Simulation summary

Calculations on zinc-blende CdTe (uniaxial strain ε = -1% along [001]) with GW (G0W0@PBE) yield a calculated bandgap energy of 1.24 eV. When unstrained CdTe (F-43m) is measured, the band gap is 1.45 eV (298 K).

With PBEsol, we obtain for a sheet of MgGeBr5Cl a mean nearest-neighbour distance of 2.453 angstrom, a geometric thickness (center to center of the outermost atoms) of 2.985 angstrom, a unit-cell parameter a of 6.420 angstrom, a cell parameter along the b axis of 6.446 angstrom and an average nearest-neighbor distance at the 6-coordinate Mg site of 2.620 angstrom.

With MS2, we obtain for rhombohedral ordered GeTe0.25Se0.75 [R3m, No. 160] (at 8 GPa) a calculated bandgap energy of 0.00 eV.

Calculations on orthorhombic KScBr4 (potassium scandium bromide) [Cmmm, No. 65] (+3% shear deformation between [001] and [100]) with SevenNet-0 (machine-learned potential) yield a strain-induced change in total energy of 1.307 meV/atom and a shearing stress of 0.374 GPa.

Calculations on kyanite (Al2O5Si) [P-1, No. 2] (uniaxial strain ε = +1.5% along [001]) with HSE06@PBE yield a calculated smallest direct gap of 7.753 eV. Experiment gives unstrained Al2O5Si (kyanite, P-1) a band gap of 9.4 eV (300 K, normal-incidence specular reflectance).

Calculations on rhombohedral C2O3Zr5 [R-3m, No. 166] with MACE-MPA-0 (machine-learned potential) yield a lowest optical phonon frequency at Γ (imaginary shown as negative) of 64.76 cm^-1.

Calculations on W3MoSe5Te3 [Pm] (+1.8% shear strain between [010] and [001]) with PBE+D3(BJ) yield a strain-induced change in total energy of 0.541 meV/atom and a shearing stress of 0.462 GPa.

Calculations on InGaPSb [P3m1] (+0.8% biaxial strain in the (0001) plane) with WC yield a density of states within about 0.2 eV of the Fermi energy of 0.161 states/eV per atom and an average Fermi velocity of 3.410 10⁵ m/s.

With rev-vdW-DF2, we obtain for GaGe2SbSe5 [P3m1] a volume per atom of 23.5 Å³ per atom.

With LAK, we obtain for tetragonal AsBiCa2K2 [P4mm, No. 99] a volume per atom of 37.5 Å³ per atom.

Calculations on B1 HfN with SevenNet-l3i5 (machine-learned potential) yield a volume per atom of 11.7 Å³ per atom. As measured, HfN (Fm-3m) has a volume of 11.53 Å³/atom (diffraction).

Calculations on tetragonal CuCdS2 (copper cadmium sulfide) [P-4m2, No. 115] (at 2 GPa) with PBE yield a volume per atom of 21.0 Å³ per atom.

With PBE+D3(BJ), we obtain for cubic perovskite CsF3Hg (ε_biax = +2% in the (001) plane) a calculated bandgap energy of 0.99 eV.

Calculations on W3MoS8 [Imm2] with LDA (remark: doubtful: it includes the strain energy of another functional's geometry) yield a formation energy from the elements of -1.03 eV/atom.

With PBE, we obtain for orthorhombic TiVCo2Si2 (titanium vanadium cobalt silicide) [Pmn21, No. 31] (ε_biax = +0.75% in the (001) plane) a unit-cell parameter a of 3.649 angstrom, a cell parameter along the b axis of 6.079 angstrom, a c of 6.837 angstrom, a density ρ of 5.975 g cm⁻³, a mean nearest-neighbour distance of 2.366 angstrom and a distance from vanadium to the closest atom in its first coordination shell of 2.557 angstrom.

With GFN1-xTB (tight binding), we obtain for HfSi4C5 [P3m1] a volume per atom of 12.3 Å³ per atom.